{"compound": "AsTe", "space_group": "Fm-3m", "system": "+1.6% uniaxial strain along [111]", "method": "WC", "remark": "doubtful", "density of states within about 0.2 eV of the Fermi energy [states/eV per atom]": 0.579, "mean Fermi velocity ⟨vF⟩ [10⁵ m/s]": 14.27}
{"compound": "rock-salt VC", "space_group": "Fm-3m", "method": "SCAN", "density of states within about 0.2 eV of the Fermi energy [states/eV per atom]": 0.535, "mean Fermi velocity ⟨vF⟩ [10⁵ m/s]": 4.926}
{"compound": "WNb3", "space_group": "P4/mmm", "method": "revPBE", "density of states within about 0.2 eV of the Fermi energy [states/eV per atom]": 1.163}
{"compound": "simple cubic tin", "method": "WC", "density of states within about 0.2 eV of the Fermi energy [states/eV per atom]": 0.577}
{"compound": "Mn3Rh3Sn2", "space_group": "P4mm", "method": "LAK", "density of states within about 0.2 eV of the Fermi energy [states/eV per atom]": 0.425, "spin polarisation near the Fermi level [%]": -50.24, "maximum local spin moment [Bohr magnetons]": 4.040}
{"compound": "B2 MgAg", "space_group": "Pm-3m", "system": "P = 8 GPa", "method": "PBEsol", "density of states within about 0.2 eV of the Fermi energy [states/eV per atom]": 0.258, "mean Fermi velocity ⟨vF⟩ [10⁵ m/s]": 13.49, "melting temperature Tm [K]": 1514, "observed": "MgAg (Pm-3m) at ambient pressure: melting point 1093 K"}
{"compound": "CoNiAl", "space_group": "Cm", "system": "(001) plane strained biaxially by -1%", "method": "PBE", "density of states within about 0.2 eV of the Fermi energy [states/eV per atom]": 0.929, "spin polarisation near the Fermi level [%]": -34.02, "maximum local spin moment [Bohr magnetons]": 0.679, "E_strain [meV atom⁻¹]": 2.073, "average in-plane stress (σxx + σyy)/2 (tensile > 0) [GPa]": -2.578}
{"compound": "CoPd3Ge2Si2", "space_group": "Pm", "method": "PBEsol", "density of states within about 0.2 eV of the Fermi energy [states/eV per atom]": 0.294}
{"compound": "SnPbGe2", "space_group": "P-4m2", "method": "PBE", "remark": "doubtful", "density of states within about 0.2 eV of the Fermi energy [states/eV per atom]": 0.132}
{"compound": "Au2AgSn", "space_group": "P-6m2", "system": "(0001) plane strained biaxially by -1%", "method": "LAK", "density of states within about 0.2 eV of the Fermi energy [states/eV per atom]": 0.423}
{"compound": "MgGePBi", "space_group": "R3m", "system": "at 2 GPa", "method": "PBE", "remark": "doubtful", "density of states within about 0.2 eV of the Fermi energy [states/eV per atom]": 0.345}
{"compound": "PdAg3", "space_group": "P-6m2", "method": "WC", "density of states within about 0.2 eV of the Fermi energy [states/eV per atom]": 0.361, "mean Fermi velocity ⟨vF⟩ [10⁵ m/s]": 8.714}
{"compound": "TiWN2", "space_group": "P-6m2", "method": "LDA", "density of states within about 0.2 eV of the Fermi energy [states/eV per atom]": 0.227, "mean Fermi velocity ⟨vF⟩ [10⁵ m/s]": 2.427}
{"compound": "CoNi2Si6", "space_group": "P-3m1", "system": "(0001) plane strained biaxially by -0.75%", "method": "TPSS", "density of states within about 0.2 eV of the Fermi energy [states/eV per atom]": 0.187}
{"compound": "NiCuAl2", "space_group": "P2/m", "system": "+0.5% biaxial strain in the (001) plane", "method": "PBE", "density of states within about 0.2 eV of the Fermi energy [states/eV per atom]": 0.363, "mean Fermi velocity ⟨vF⟩ [10⁵ m/s]": 6.672}
{"compound": "Ag2H", "space_group": "P-3m1", "method": "PW91", "density of states within about 0.2 eV of the Fermi energy [states/eV per atom]": 0.133}
{"compound": "Ti2NbN3", "space_group": "Immm", "system": "(001) plane strained biaxially by +1.5%", "method": "r²SCAN", "density of states within about 0.2 eV of the Fermi energy [states/eV per atom]": 0.416, "E_strain [meV atom⁻¹]": 7.453, "average in-plane stress (σxx + σyy)/2 (tensile > 0) [GPa]": 8.215}
{"compound": "cubic Laves phase yttrium dialuminide", "system": "(001) plane strained biaxially by -0.5%", "method": "r²SCAN", "density of states within about 0.2 eV of the Fermi energy [states/eV per atom]": 0.529}
{"compound": "δ-NbNi3", "system": "(001) plane strained biaxially by -1%", "method": "PBE", "density of states within about 0.2 eV of the Fermi energy [states/eV per atom]": 0.655, "E_strain [meV atom⁻¹]": 2.982, "average in-plane stress (σxx + σyy)/2 (tensile > 0) [GPa]": -3.596}
{"compound": "InGa2Sb2As", "space_group": "P3m1", "method": "SCAN", "density of states within about 0.2 eV of the Fermi energy [states/eV per atom]": 0.074}
{"compound": "Bi2RuFeO6", "space_group": "P4/mmm", "method": "optB88-vdW", "density of states within about 0.2 eV of the Fermi energy [states/eV per atom]": 0.464, "spin polarisation near the Fermi level [%]": -51.75, "maximum local spin moment [Bohr magnetons]": 3.310}
{"compound": "TiVO4", "space_group": "I-4m2", "system": "(110) plane strained biaxially by +2%", "method": "r²SCAN", "density of states within about 0.2 eV of the Fermi energy [states/eV per atom]": 0.529, "spin polarisation near the Fermi level [%]": 99.98, "maximum local spin moment [Bohr magnetons]": 1.043}
{"compound": "RuIr", "space_group": "P4/mmm", "system": "applied [001]–[110] shear of +2.25%", "method": "r²SCAN", "density of states within about 0.2 eV of the Fermi energy [states/eV per atom]": 0.843, "mean Fermi velocity ⟨vF⟩ [10⁵ m/s]": 7.235}
{"compound": "L12 Fe3Pd", "space_group": "Pm-3m", "system": "at 3 GPa, started as Pm-3m", "method": "LAK", "density of states within about 0.2 eV of the Fermi energy [states/eV per atom]": 0.872, "mean Fermi velocity ⟨vF⟩ [10⁵ m/s]": 3.134, "spin polarisation near the Fermi level [%]": -72.83, "maximum local spin moment [Bohr magnetons]": 3.060}
{"compound": "Ti3CN2", "space_group": "P-3m1", "system": "(0001) plane strained biaxially by +1%", "method": "LDA", "density of states within about 0.2 eV of the Fermi energy [states/eV per atom]": 0.379, "E_strain [meV atom⁻¹]": 3.382, "average in-plane stress (σxx + σyy)/2 (tensile > 0) [GPa]": 6.093}
{"compound": "ZrC (zirconium carbide)", "space_group": "Fm-3m", "system": "with the lattice vectors of NbC", "method": "PBEsol", "density of states within about 0.2 eV of the Fermi energy [states/eV per atom]": 0.135}
{"compound": "CoAs2", "space_group": "Pnnm", "method": "r²SCAN", "density of states within about 0.2 eV of the Fermi energy [states/eV per atom]": 0.294}
{"compound": "ZrN (zirconium nitride)", "space_group": "P63/mmc", "method": "PBEsol+SOC", "density of states within about 0.2 eV of the Fermi energy [states/eV per atom]": 0.373, "mean Fermi velocity ⟨vF⟩ [10⁵ m/s]": 4.624}
{"compound": "ZrLiPb2", "space_group": "P4/nmm", "system": "with the lattice vectors of ZrCuPb2", "method": "vdW-DF-cx", "density of states within about 0.2 eV of the Fermi energy [states/eV per atom]": 0.537}
{"compound": "Na2Mn2AsBi", "space_group": "P4mm", "method": "PBE", "density of states within about 0.2 eV of the Fermi energy [states/eV per atom]": 0.618, "spin polarisation near the Fermi level [%]": -22.99, "maximum local spin moment [Bohr magnetons]": 3.694}
{"compound": "TaWS2Se2", "system": "sheet, +1.6% uniaxial strain in its plane, at right angles to a shortest lattice vector, other dimensions held", "method": "PBE+SOC", "density of states within about 0.2 eV of the Fermi energy [states/eV per atom]": 0.445}
{"compound": "Fe6CoPt", "space_group": "P4/mmm", "method": "PBEsol", "density of states within about 0.2 eV of the Fermi energy [states/eV per atom]": 0.637, "spin polarisation near the Fermi level [%]": -38.57, "maximum local spin moment [Bohr magnetons]": 2.691}